DFT results

formula & space group & system & theory & remark & result & expt. \\
\hline
Nb3W3Co6Pt & Cm & - & LDA & doubtful: it includes the strain energy of another functional's geometry & E$_{f}$ -0.19 eV per atom & - \\
rock-salt InN & Fm-3m & - & PBEsol & - & E$_{f}$ 0.14 eV per atom & InN (P63mc): formation enthalpy -17 kJ/mol \\
rhombohedral Mg$_{2}$SnHfO$_{6}$ & R3, no. 146 & - & PBE & - & theoretical band-gap energy 3.50 eV & - \\
alpha-NiS & P63/mmc & +2.4% biaxial strain in the (11-20) plane & PET-OMat-S (machine-learned potential) & without LO-TO splitting & highest optical phonon frequency at Γ 276 1/cm & unstrained NiS (R3m): highest zone-centre phonon 370 cm⁻¹ (Raman) \\